Computed values

Formula, Space group, System, Theory, Remark, Theoretical band gap [eV], measured
HgGaSSe, No. 186, -, r2SCAN+D4, -, 0.00, -
Co2PtPdSi2, No. 115, -, DFT-LDA, -, 0.00, -
lanthanum manganese oxide, No. 148, -, DFT (PBEsol), not the ground state, 0.00, "LaMnO3 (Pnma): optical gap = 1.1 eV (at an unstated temperature, by optical measurements)"
CdSnMg2Te4, No. 82, -, HSE06 hybrid DFT, -, 1.40, -
SrLaPt2P2, No. 164, +2% biaxial strain in the (0001) plane, HSEsol, -, 0.00, -
SnHg2STe2, No. 44, -, HSE06 hybrid DFT, -, 0.00, -
Ca2WSeO8, No. 13, +0.75% uniaxial strain along [100], HSE06 hybrid DFT, -, 5.85, -
Al5Te6, No. 12, on the lattice of In5Te6, HSE12s, -, 0.00, -